Computed values

[rev-vdW-DF2] Al2NP (space group P-6m2): formation energy from the elements = -0.06 eV atom⁻¹
[DFT-PBEsol] Hf2ZrCN2 (space group C2/m), Immm configuration (remark: doubtful: it includes the strain energy of another functional's geometry): ΔE vs. C2 order = 0.996 meV per atom
[MACE-MPA-0 (machine-learned potential)] Sc2InGaO6 (space group R-3), R-3 ordering, 0% unlike pairs: volume = 11.8 Å³ per atom
[MACE-MPA-0 (machine-learned potential)] CdZnO2 (space group P4/mmm): volume = 12.1 Å³ per atom
[PBE+D3(BJ)] HfSSe (space group P3m1), [11-20]–[1-100] shear strain: +3.6% (remark: doubtful: the gap is so narrow that the bands may be crossed or inverted): theoretical E_gap = 0.02 eV
[PBE+D3(BJ)] LiH2N (space group Pccn) (remark: without LO-TO splitting): maximum zone-center phonon frequency (no LO-TO splitting) = 3358 cm⁻¹; vs experimental value: LiH2N (tetragonal lithium amide, I-4): highest zone-centre phonon 3324 cm⁻¹ (powder, Raman microscopy)
[DFT-PBEsol] Ni2Al3 (space group P-3m1), on the lattice of Pt2Al3: density of electronic states g(E) within roughly 0.2 eV on either side of the Fermi level = 0.295 states/eV per atom
[revPBE] RuIrCu6Al8 (space group Cmmm): theoretical E_gap = 0.00 eV
[revPBE] VSSe, sheet, in the unit cell of MoSSe (remark: doubtful): CBM depth below vacuum = 5.21 eV
[PW91] W2Se3Te (space group P3m1) (remark: doubtful: it includes the strain energy of another functional's geometry): formation energy from the elements = -0.37 eV atom⁻¹
[r2SCAN+rVV10] GeSi11 (space group C2): formation energy from the elements = 0.00 eV atom⁻¹
[rev-vdW-DF2] Pt5S7Se3 (space group P3m1), P3m1 ordering, 10% unlike pairs: theoretical E_gap = 0.00 eV